DFT results

NbMo2 [Fmmm], (100) surface, 6.3 Å film by GGA-PBEsol → γ_surf 3.53 J/m²
Hf5O16Si2Zr [I-4m2] by r²SCAN → average volume per atom 10.3 Å^3/atom
(10-10) CrSe2Ti surface [P-3m1], film 9.5 angstroms in thickness by GGA-PBE → γ_surf 0.49 J/m²
ordered Cd0.2Zn0.8S [I-4m2] by GGA-PBE → frequency of the lowest Γ-point optical mode (negative values denote imaginary frequencies) 33.99 cm-1
(11-20) ordered Ga0.5Al0.5N surface [P3m1], film 6.3 angstroms in thickness by GGA-PBEsol → γ_surf 2.10 J/m²
CoNi2 [P-3m1], (0001) surface, 6.0 Å film by GGA-PBEsol → average distance from each atom to its closest neighbor 2.418 angstrom, slab thickness d between the centres of the outermost atoms 3.925 angstrom, shortest interatomic distance d_min 2.418 angstrom
ilmenite-type MgO3Sn [R-3] by GGA-PBEsol → a-axis lattice constant 5.279 angstrom, c-axis lattice parameter 14.10 angstrom, crystallographic density Dx 5.593 g/cm³, average distance from each atom to its closest neighbor 2.045 angstrom, average bond length from Sn to its 6 closest atoms 2.090 angstrom [expt.: a = 5.234 Å (rhombohedral)]
YScB4 [Pmmm] by DFT-LDA → density of states within about 0.4 eV of the Fermi energy 0.328 states/eV per atom
CdO6SnTiZn [R3] by mBJ → calculated band gap Eg 3.81 eV
NiPt3Si4 [Pm], substitutional antimony on the silicon site (next to 2 Ni, 4 Pt and 2 Si), 25% Sb doping by PW91 → density of states within about 0.4 eV of the Fermi energy 0.318 states/eV per atom
Si-I, neutral lattice vacancy, periodic cell with 32 atoms by WC (remark: doubtful: the moment doesn't fit the electron count, so bands are partly filled on this k-mesh) → total magnetic moment per cell 0.644 Bohr magnetons, largest single-site spin moment (m_max) 0.037 Bohr magnetons
(010) polar orthorhombic HfO2 surface [Pca21], film 5.1 angstroms in thickness by GGA-PBE → calculated direct gap Eg,dir 3.575 eV [expt.: bulk HfO2 (monoclinic, P21/c): smallest direct gap = 5.61 eV (powder, 300 K, diffuse reflectance)]